DFT results

* defect chalcopyrite HgGa2Te4: WC hole mass (harmonic mean over directions) 0.149 m_e
* M'-YTaO4: DFT (PBEsol) hole mass (harmonic mean over directions) 1.847 m_e, shear modulus (Hill average) 74.37 GPa, Young's modulus (Hill average) 192.6 GPa, Poisson's ratio (Hill average) 0.295, longitudinal speed of sound in a polycrystal 5.788 km/s [experiment: YTaO4 (P2/c): Young's modulus = 182 GPa (film, nanoindentation)]
* BP (P-6m2, #187): LDA (VWN) (remark: doubtful) hole mass (harmonic mean over directions) 0.301 m_e
* NaAsCO (R3m): DFT (LDA) (remark: doubtful) hole mass (harmonic mean over directions) 1.171 m_e